Computed values

monoclinic TaYCl8 [No. 3]; PBE+D3(BJ); V/N 27.9 Å³/atom
B3 AlP, uniaxially strained by -0.8% along [110]; PBEsol; V/N 20.4 Å³/atom
bcc Rb; PBEsol; V/N 86.0 Å³/atom; vs measured: volume 88.56 Å³/atom (90 K, diffraction)
monoclinic Cu4AgAs3S4 [No. 6], 8 GPa; PET-OMAD-S (machine-learned potential); V/N 16.6 Å³/atom
monoclinic RhRu [No. 5]; r2SCAN; V/N 13.6 Å³/atom
triclinic CdZnBe10O12 [No. 1]; PBE; V/N 8.1 Å³/atom
L12 Rh3Hf; PBE; V/N 15.4 Å³/atom; vs measured: volume 14.96 Å³/atom (diffraction)
trigonal ZrGeSi2O8 [No. 143], 8 GPa; MACE-MPA-0 (machine-learned potential); V/N 15.9 Å³/atom